compound	symmetry	system	method	remark	m<sub>e</sub>* [m₀]	measured
C10H18Br2N4S2Sn	P-1	-2.4% uniaxial strain along [010]	r²SCAN+rVV10	doubtful: the cells may differ in a second way, such as a distortion that only some of them made, so their differences needn't come from the stated change	2.99	-
CsKCa<sub>2</sub>As<sub>2</sub> (cesium potassium calcium arsenide)	P4mm, #99	-	MVS	-	0.31	-
Ag3TlGa2S6	I-4	-	r²SCAN	-	0.14	-
Sr2TiPbO6	R-3	-	GGA-PBEsol	-	0.50	-
CsZnP (cesium zinc phosphide)	P-6m2, #187	-0.8% axial strain in the [1-100] direction	PBEsol+D3(BJ)	-	0.34	-
Se2S	P21	-3.6% biaxial strain in the (001) plane	r²SCAN+D3(BJ)	doubtful: it relaxed to a cell whose proportions differ from the given one's by over 8%	0.39	-
tetragonal perovskite SrZrO<sub>3</sub>	-	-	GLLB-SC	-	0.76	-
Ba<sub>2</sub>CdO<sub>3</sub> (barium cadmium oxide)	I4/mmm, #139	in the unit cell of Sr<sub>2</sub>CdO<sub>3</sub>	HSE	-	0.58	-
C<sub>16</sub>H<sub>11</sub>BrO	P2<sub>1</sub>/c, #14	P = 2 GPa	rVV10	doubtful: the cell isn't fully relaxed	5.74	-
Ba2AgSbO6	I4/m	-	GGA-PBEsol	doubtful	1.94	-
BeAsP	Pna2<sub>1</sub>, #33	-	GGA-PBEsol	-	0.45	-
IrAsF<sub>6</sub>	R-3, #148	-	mBEEF	-	0.86	-
Se	C2/c, #15	under biaxial strain of +0.5% in the (001) plane	rev-vdW-DF2	-	0.65	-
LiBi2NbSe6	C2/m	-	r²SCAN	-	0.38	-
Pb<sub>2</sub>CdBeSe<sub>4</sub> (lead cadmium beryllium selenide)	P3m1, #156	-	r²SCAN+rVV10	-	0.73	-
BaSrSn<sub>2</sub>Br<sub>12</sub> (barium strontium tin bromide)	R-3m, #166	-	r²SCAN	-	0.34	-
Ca<sub>3</sub>Sn<sub>2</sub>O<sub>7</sub> (calcium tin oxide)	I4/mmm, #139	-	vdW-DF-cx	-	0.33	-
RbKCdO<sub>2</sub> (rubidium potassium cadmium oxide)	I4mm, #107	under biaxial strain of -3% in the (001) plane	r²SCAN	-	0.72	-
KLiCdS2	C2/m	-	GGA-PBEsol	-	0.27	-
Sr<sub>2</sub>Hf<sub>2</sub>ZrO<sub>8</sub> (strontium hafnium zirconium oxide)	C2/m, #12	in the unit cell of Ba<sub>2</sub>Hf<sub>2</sub>ZrO<sub>8</sub>	TASK	-	1.32	-
Cd<sub>3</sub>Mg<sub>3</sub>S<sub>2</sub>Se<sub>4</sub>	P3m1, #156	-	HSE	-	0.19	-
RbCdCO<sub>3</sub>H	P-6m2, #187	-	vdW-DF-cx	-	0.32	-
C<sub>2</sub>H<sub>2</sub>Cl<sub>4</sub>	P2<sub>1</sub>/c, #14	-	rev-vdW-DF2	doubtful	3.43	-
C<sub>2</sub>H<sub>8</sub>N<sub>2</sub>	P2<sub>1</sub>/c, #14	P = 3 GPa	r²SCAN+D3(BJ)	-	0.58	-
C<sub>4</sub>H<sub>6</sub>N<sub>4</sub>O<sub>3</sub>S<sub>2</sub>	P-1, #2	P = 2 GPa	r²SCAN+D3(BJ)-ATM	-	2.63	-
A-type Y2O3	P-3m1	-1.2% uniaxial strain along [1-100]	GGA-PBEsol	-	0.78	-
Ag<sub>3</sub>BrI<sub>2</sub>	Imm2, #44	-	GFN1-xTB (tight binding)	-	0.44	-
wurtzite ZnS	-	under biaxial strain of +3% in the (11-20) plane	AM05	-	0.17	unstrained ZnS (P63mc): electron mass = 0.28 m_e (experimental value quoted from Madelung's 1992 compilation)
C10H8Br2Cl2N2Pd	P-1	at 1 GPa	r²SCAN+D3(BJ)	doubtful	6.94	-
Y<sub>2</sub>Sc<sub>3</sub>GaN<sub>6</sub> (yttrium scandium gallium nitride)	Pm, #6	-	r²SCAN	-	0.27	-
RbTe	Pbam	-	GGA-PBEsol	doubtful	0.74	-
CsCdCoH6	P312	at 3 GPa	HSE	doubtful	1.03	-